Formula  Symmetry  System  Method  Result  experiment
Hg4CdSe2Te3  Imm2, orthorhombic  ε_biax = +0.5% in the (010) plane  Stillinger-Weber (force field)  atomic volume 31.5 Å³ per atom  -
TiHfC2  R-3m, rhombohedral  -  hybrid DFT (HSE06)  lowest zone-centre optic mode frequency (negative when imaginary) 198.3 cm⁻¹  -
Pt3Si2  P-3m1, trigonal  lattice fixed to that of Ir3Si2  MS-PBEl  N(E) within ~0.2 eV of E_F 0.586 states/eV per atom  -
MgSiN2 (magnesium silicon nitride)  Cm, monoclinic  -  r2SCAN0  calculated minimum direct energy gap 4.910 eV  MgSiN2 (Pna21): smallest direct gap = 6.35 eV (film, optical transmittance)